First-principles data

AlBN2 [R3m] by GW (G0W0 from PBEsol) → calculated band gap 4.58 eV
InGaAlSb3 [Cm], Cm order with 57% unlike pairs by PBE+D3(BJ) (remark: doubtful: the gap is so narrow that the bands may be crossed or inverted) → calculated band gap 0.12 eV
rhombohedral ordered PbSe$_{0.5}$Te$_{0.5}$ [R$\bar{3}$m, No. 166], (0001) plane strained biaxially by -1% by DFT-r2SCAN → calculated band gap 0.74 eV [lab value: unstrained PbSe0.5Te0.5 (alloy, Fm-3m): band gap 0.3 eV (300 K, optical gap)]
monoclinic hafnium platinum palladium germanide (HfPtPd$_{2}$Ge$_{2}$) [P2/m, No. 10], +1.2% [100]/[010] shear strain by DFT-PBE → mean distance to the nearest neighbour 2.655 Å, shortest distance from Pd to its first shell of neighbours 2.537 Å, longest distance from Pd to its first shell of neighbours 3.227 Å
SiC [P63mc], -0.5% biaxial strain in the (0001) plane by DFT-PBE → calculated band gap 1.94 eV [lab value: unstrained SiC (4H, P63mc): band gap 3.2 eV (298 K)]
cubic ordered SrZr$_{0.5}$Ti$_{0.5}$O$_{3}$ [Fm$\bar{3}$m, No. 225] by AM05 → calculated smallest direct gap 2.382 eV
cubic vanadium platinum silicide (VPtSi) [F$\bar{4}$3m, No. 216] by rSCAN → volume 16.2 Å³ per atom
Ca3Co4Cd8 [I4/mmm] by DFT-PBE → largest spin moment on one atom 1.260 μB
monoclinic ordered Ta$_{1.5}$Nb$_{0.5}$TiC$_{3}$ [C2, No. 5] by DFT-PBE → volume 10.9 Å³ per atom
Cd8S3Se5 [P2/m] by HSEsol → calculated band gap 0.44 eV
Al3As2Sb [Cm], +3% biaxial strain in the (001) plane by DFT (LDA) → hole mass (harmonic mean over directions) 0.192 m_e, energy relative to the unstrained cell 15.51 meV/atom, mean in-plane stress, positive in tension 3.274 GPa
zinc-blende cadmium sulfide by DFT (LDA) → shear modulus (Hill average) 17.90 GPa, Young's modulus (Hill average) 49.80 GPa, energy relative to the wurtzite structure -1.78 meV/atom, Poisson's ratio (Hill average) 0.391, longitudinal speed of sound in a polycrystal 4.441 km/s [lab value: CdS (P63mc): Young's modulus 42 GPa, Poisson's ratio 0.364 (isotropic average of measured elastic constants), longitudinal speed of sound 4.5 km/s (single crystal, 300 K, piezoelectrically active mode); CdS (hexagonal, P63mc): shear modulus 15 GPa (293 K, polycrystal average from single-crystal data)]
Ba₂ErNi₄O₈ (barium erbium nickel oxide) [Cmmm] by PBE+U → volume 13.8 Å³ per atom
3R-gallium selenide by PBE+D3(BJ) → lattice constant a 3.773 Å, lattice constant c 23.77 Å, density 5.056 g/cm³, mean distance to the nearest neighbour 2.460 Å [lab value: a = 3.74, c = 23.86 Å (hexagonal, c = 23.86 polytype); GaSe (phase not stated): density 5 g/cm³]
tetragonal ordered W$_{0.5}$Mo$_{0.5}$O$_{3}$ [P4mm, No. 99] by SevenNet-0 (machine-learned potential) (remark: without LO-TO splitting) → highest zone-center phonon frequency 923 cm⁻¹
rhombohedral HfZrCN [R3m, No. 160], (0001) plane strained biaxially by -2.4% by DFT-PBE → density of states within about 0.2 eV of the Fermi level 0.245 states/eV per atom, mean Fermi velocity 8.468 10⁵ m/s
tetragonal titanium vanadium carbide (TiVC$_{2}$) [P4/mmm, No. 123] by DFT-PBE → density of states within about 0.2 eV of the Fermi level 0.434 states/eV per atom, mean Fermi velocity 4.238 10⁵ m/s, Drude plasma energy (mean over directions) 4.955 eV, Drude plasma energy (in the basal plane) 4.637 eV, Drude plasma energy (along c) 5.536 eV, resistivity times mean free path, ρλ (mean over directions) 9.427 10⁻¹⁶ Ω m²
B20 CoSi [P213], +1.5% shear strain between [001] and [110] by DFT-PBE → energy relative to the unstrained cell 0.915 meV/atom, shear stress 1.806 GPa
In4Al4NP7 [Cm] by DFT-PBE (remark: doubtful: the gap is so narrow that the bands may be crossed or inverted) → calculated band gap 0.02 eV
trigonal WMo$_{2}$S$_{4}$Se$_{2}$ [P3m1, No. 156] by rev-vdW-DF2 → lattice constant a 3.215 Å, lattice constant c 18.80 Å, density 6.531 g/cm³, mean distance to the nearest neighbour 2.443 Å, shortest distance from W to its first shell of neighbours 2.418 Å, longest distance from W to its first shell of neighbours 2.537 Å
β-gallium oxide, (001) plane strained biaxially by +1.2% by DFT-PBEsol → longest distance from O to its first shell of neighbours 2.093 Å, strain normal to the (001) plane -0.754 %
A-type lutetium oxide, (0001) plane strained biaxially by +1.5% by DFT-PBEsol → calculated band gap 3.73 eV [lab value: unstrained Lu2O3 (Ia-3): band gap 5.5 eV]
delta-molybdenum mononitride [P6$_{3}$mc, No. 186], (0001) plane strained biaxially by +0.75% by DFT-PBE → density of states within about 0.4 eV of the Fermi level 0.383 states/eV per atom
hexagonal Ni$_{2}$SbBr [P$\bar{6}$m2, No. 187] by DFT-PBEsol → density 7.750 g/cm³, mean distance to the nearest neighbour 2.567 Å, lattice constant a 3.863 Å, lattice constant c 5.289 Å, mean distance from the Sb site to its 6 nearest neighbours 2.567 Å
monoclinic yttrium scandium nitride (Y$_{3}$Sc$_{4}$N$_{7}$) [C2/m, No. 12], -3.6% (001) biaxial strain, out-of-plane dimension fixed by DFT-PBE → mean in-plane stress, positive in tension -19.24 GPa
hexagonal indium aluminum oxide (InAlO$_{3}$) [P6$_{3}$/mmc, No. 194] by GW (G0W0 from PBEsol) → calculated smallest direct gap 4.447 eV
In3AlN4 [Pm] by optB86b-vdW → mean electron effective mass 0.07 electron masses
cubic intermetallic CoAg [Pm$\bar{3}$m, No. 221] by DFT-PBE → volume 14.4 Å³ per atom
Ti3MoAl8 [Imm2], +1.5% biaxial strain in the (001) plane by DFT-r2SCAN → density of states within about 0.4 eV of the Fermi level 0.534 states/eV per atom, energy relative to the unstrained cell 4.706 meV/atom, mean in-plane stress, positive in tension 3.319 GPa
rhombohedral VO (vanadium monoxide) [R$\bar{3}$m, No. 166] by PBEsol+U → largest spin moment on one atom 2.531 μB
monoclinic ordered Ga$_{0.25}$Al$_{0.75}$N [Pm, No. 6], ordered Pm structure with 38% unlike-atom pairs by DFT-r2SCAN → formation energy -1.44 eV per atom
rhombohedral Cd$_{2}$AsI [R$\bar{3}$m, No. 166] by DFT (LDA) → density of states within about 0.2 eV of the Fermi level 0.255 states/eV per atom, mean Fermi velocity 5.824 10⁵ m/s